First-principles data

Compound; Space group; Method; Remark; Result; lab value
Ti3MoSi8; #21; DFT (r2SCAN); -; total magnetic moment per atom 0.0 μ_B/atom; -
KMnBr3; #62; a study of an altermagnet's splitting in HSE06 (with r²SCAN+U+rVV10's k-mesh correction); from a coarse k-mesh; mean altermagnetic spin-splitting energy calculated with the HSE06 hybrid functional 0.005 eV; -
MgCl2·H2O; P21; DFT (r2SCAN); -; total magnetic moment per atom 0.0 μ_B/atom; -
C2NS2Cl3; #11; r²SCAN+rVV10; -; volume per atom 21 Å3/atom; C2NS2Cl3 (P212121): volume = 20.88 Å³/atom (173 K, diffraction)